Computed values

At the PET-MAD-S 1.6+D3(BJ) (machine-learned potential) level, a neutral C antisite on the Si site (C<sub>Si</sub>) in C1 Si1 in Cmmm, orthorhombic (28-atom cell, C-rich) shows a ΔE<sub>f</sub> of 2.14 eV.
At the DFT (PBE) level, Li2 Se4 Sn1 Zn1 in I-4, tetragonal shows a unit cell dimension a of 5.979 Å and a c-axis lattice parameter of 11.42 Å.
According to PBE+D3(BJ), a neutral S vacancy defect (Vac<sub>S</sub>) (site 4 of 4) in ordered Ta<sub>0.75</sub>Nb<sub>0.25</sub>S<sub>2</sub> in Cm, monoclinic (24-atom cell) has a mean outward displacement of first-shell atoms from the defect site of 0.174 Å and a largest host-atom relaxation distance of 0.397 Å.
At the HSE03 level, ordered Ba<sub>0.75</sub>Ca<sub>0.25</sub>ZrO<sub>3</sub> in P-42m, tetragonal shows a theoretical band-gap energy of 4.66 eV.
At the r2SCAN meta-GGA level, a (010) slab of O3 Pb2 in P2<sub>1</sub>/c, monoclinic (8.6 Å film) shows an ionization potential (IP) of 5.55 eV.
At the DFT-LDA level, a neutral Mo vacancy defect (Vac<sub>Mo</sub>) (site 1 of 3) in Mo3 P5 Ta1 W1 in P3m1, trigonal (30-atom cell) shows a mean outward displacement of first-shell atoms from the defect site of -0.086 Å and a largest host-atom relaxation distance of 0.090 Å.
At the DFT (PBEsol) level, a (001) slab of MoSi2-type Hf<sub>2</sub>Cu (16.5 Å film) shows a surface energy of 2.76 J/m².
According to DFT-LDA, a neutral Sb-on-P antisite in Ga3P2Sb in I-4m2 (30-atom cell, from the pure elements) (remark: doubtful: it includes the strain energy of another functional's geometry) has a ΔE<sub>f</sub> of 0.46 eV.
According to HSE06@PBE, a (100) slab of Cs1 Rb1 Se1 in P4/nmm, tetragonal (8.6 Å film) has a theoretical minimum vertical band gap of 2.341 eV.
According to DFT (PBE), a (110) slab of Ba3 P2 S1 Zn1 in P4/mmm, tetragonal (6.6 Å film) has a surface energy of 0.30 J/m².
At the rSCAN level, Ag3 Cd3 Sn2 in Pmm2, orthorhombic shows a DOS near E<sub>F</sub> (about ±0.4 eV) of 0.302 states/eV per atom.
According to DFT (PBE), Pd1 Se2 in Pa-3, cubic has a volume of 20.5 Å3/atom. Experimentally, Pd1 Se2 (Pbca) has a volume of 21.20 Å³/atom (diffraction).
According to CHGNet 0.3.0 (machine-learned potential), a (111) slab of fcc Ru (10.9 Å film) has a surface energy of 1.64 J/m².
At the PBE+D3(BJ) level, a (0001) slab of In3 Sr1 in P6<sub>3</sub>/mmc, hexagonal (5.0 Å film) shows an E<sub>vac</sub> − E<sub>F</sub> of 3.39 eV.
At the PW91 level, a neutral Ti vacancy defect (Vac<sub>Ti</sub>) (next to 4 C and 2 N) in C1 N1 Ti2 in P4/mmm, tetragonal (32-atom cell) shows a DOS near E<sub>F</sub> (about ±0.4 eV) of 0.282 states/eV per atom.
At the PBE+D3(BJ) level, a neutral In vacancy defect (Vac<sub>In</sub>) in ordered In<sub>0.5</sub>Ga<sub>0.5</sub>Se in P-6m2, hexagonal (32-atom cell) shows a mean outward displacement of first-shell atoms from the defect site of -0.781 Å and a largest host-atom relaxation distance of 1.343 Å.
At the PBEsol+D3(BJ) level, a neutral Mg antisite on the Zn site (Mg<sub>Zn</sub>) (site 1 of 2) in ordered Mg<sub>0.5</sub>Zn<sub>0.5</sub>O in P3m1, trigonal (32-atom cell, from the pure elements) (remark: doubtful: it includes the strain energy of another functional's geometry) shows a ΔE<sub>f</sub> of -2.47 eV.
At the DFT (PBEsol) level, a (100) slab of Co2 Si2 Zr1 in I4/mmm, tetragonal (3.7 Å film) shows a surface energy of 2.66 J/m².
At the DFT (PBEsol) level, Hf1 O8 Ti2 V1 in P-1, triclinic shows a mass per unit volume of 5.869 g/cm³, a mean distance to the closest neighbouring atom of 1.939 Å, a unit cell dimension a of 4.634 Å, a b-axis lattice constant of 5.502 Å, a c-axis lattice parameter of 5.505 Å and a mean interatomic distance between titanium and its 6 nearest neighbouring atoms of 1.963 Å.
At the r²SCAN+SOC level, a Sb-for-S substitution (Sb<sub>S</sub>) (site 6 of 10) in a sheet of Hf2 Nb2 S10 Zr1 (10% Sb) (remark: doubtful) shows an E<sub>vac</sub> − E<sub>F</sub> of 5.46 eV.
At the DFT-LDA level, a freestanding sheet of Se6 V1 Zr2 shows an E<sub>vac</sub> − E<sub>F</sub> of 5.78 eV.
According to MS2, a (110)-oriented film of Cu (about 8 Å thick) (remark: doubtful) has a DOS near E<sub>F</sub> (about ±0.2 eV) of 0.391 states/eV per atom.
According to r2SCAN meta-GGA, a (001) slab of Ba1 Mo1 S4 in I4<sub>1</sub>/a, tetragonal (8.1 Å film) has an ionization potential (IP) of 6.04 eV.
At the DFT-LDA level, a (001) slab of rock-salt TiC (8.6 Å film) shows a DOS near E<sub>F</sub> (about ±0.2 eV) of 0.182 states/eV per atom.